First-principles data

formula; symmetry; system; lab value; method; remark; result
LaNiO3; #74; -; -; RPA@r2SCAN; -; energy relative to the R-3c structure 2.33 meV/atom
YRu2Zn3; #191; -; -; HSE06 hybrid DFT; -; bulk modulus 132 GPa
BaTiS3; P4mm; -; BaTiS3 (P63/mmc): volume = 22.92 Å³/atom (diffraction); SOGGA; doubtful; volume 21.3 Å³ per atom
V7Ge; #200; -; -; r2SCAN+rVV10; -; volume 13.2 Å³ per atom
In2AlP2As; #139; -; -; r2SCAN meta-GGA; -; calculated band gap 0.00 eV
Ga2Sn4BiAs; #39; -; -; PET-OMat-S (machine-learned potential); -; volume 32.9 Å³ per atom
C13H10N4O5; #5; +3% equibiaxial strain in (010); -; rVV10; doubtful; hole mass (harmonic mean over directions) 4.699 m_e
ordered InSe0.5S0.5; #8; -; -; SCAN; -; hole mass (harmonic mean over directions) 0.370 m_e
Ta; #229; -; volume = 18.01 Å³/atom (diffraction); vdW-DF2; -; volume 19.1 Å³ per atom
LaAu4Cd3; P4/mmm; on the lattice of LaAu4Al3; -; MS-B86bl; -; density of states within about 0.2 eV of the Fermi level 0.453 states/eV per atom
Ca2PbO4; #139; -; -; HSE06 hybrid DFT; -; energy of formation -1.94 eV per atom
ordered Nb2.5Ta0.5W2; #123; -; -; SevenNet-l3i5 (machine-learned potential); -; bulk modulus 224 GPa
La3YLu2O9; #156; -; -; HSE06 hybrid DFT; -; energy of formation -3.58 eV per atom
ZrTe; #194; lattice parameters set to TiTe values; -; DFT (PBEsol); -; "density of states within about 0.2 eV of the Fermi level 0.385 states/eV per atom; mean Fermi velocity 3.457 10⁵ m/s"
Mn2Pt10AsP; #139; ferromagnetic; -; DFT (PBEsol); -; volume 15.1 Å³ per atom
PtNi7; P-6m2; -; -; HSE06 hybrid DFT; doubtful: the cells may be in different spin or electronic states, so their differences needn't come from the stated change; "density of states within about 0.2 eV of the Fermi level 0.423 states/eV per atom; spin polarisation near the Fermi level -51.16 %; largest spin moment on one atom 1.015 μB"
AcLaTl2Te3Se; #1; -; -; r2SCAN meta-GGA; -; "hole mass (harmonic mean over directions) 0.314 m_e; energy relative to the Pm order -3.039 meV/atom"
C40 TiSi2; P6222; -1% biaxial strain in the (10-10) plane; unstrained TiSi2 (Fddd): volume = 14.14 Å³/atom (diffraction); DFT-LDA; -; volume 13.3 Å³ per atom
PbHg4Se2Te3; C2/m; -; -; r2SCAN meta-GGA; doubtful: it includes the strain energy of another functional's geometry; energy of formation -0.16 eV per atom
MnPd2Al4; R-3m; spins alternating (10-11) planes; -; DFT (PBEsol); -; volume 14.8 Å³ per atom
V2TiTa2C5; #160; -; -; rMS-RPBEl; -; calculated band gap 0.00 eV
HgSbTe2; #38; -; -; HSE06 hybrid DFT; -; "density of states within about 0.2 eV of the Fermi level 0.314 states/eV per atom; mean Fermi velocity 9.018 10⁵ m/s"
CmPd3; #221; uniaxial strain ε = -1.5% along [110]; -; rVV10; -; "density of states within about 0.4 eV of the Fermi level 0.533 states/eV per atom; largest spin moment on one atom 6.607 μB"
Li2ThBi2; #164; under an applied pressure of 2 GPa; -; HSE06 hybrid DFT; -; change in volume -4.458 %
Co3Pt2PdNi2; Pmmm; +1.2% uniaxial strain along [001]; -; EAM (force field); -; "energy relative to the unstrained cell 0.500 meV/atom; uniaxial stress, positive in tension 1.109 GPa"
BaTi2SnO6; #123; -; -; r2SCAN meta-GGA; doubtful; hole mass (harmonic mean over directions) 1.478 m_e
NbV2Sb; Ama2; -; -; PET-MAD-S 1.6 (machine-learned potential); -; bulk modulus 154 GPa
Sb4Se3; R-3m; -1.5% biaxial strain in the (0001) plane; -; PET-OMAD-S+D3(BJ) (machine-learned potential); -; "energy relative to the unstrained cell 1.633 meV/atom; mean in-plane stress, positive in tension -0.686 GPa"
BaB2GeO6; R-3; -; -; DFT (PBEsol); -; lowest optical phonon at the zone centre (negative if imaginary) 101.2 cm⁻¹
C13H9BrN2O2Se; #14; -; -; HISS+SOC; -; calculated smallest direct gap 2.603 eV
LaAuTe2; #7; -; -; DFT (PBEsol); -; calculated band gap 1.02 eV
BaPdO3; P63mc; -; -; MACE-MPA-0 (machine-learned potential); -; lowest optical phonon at the zone centre (negative if imaginary) 72.21 cm⁻¹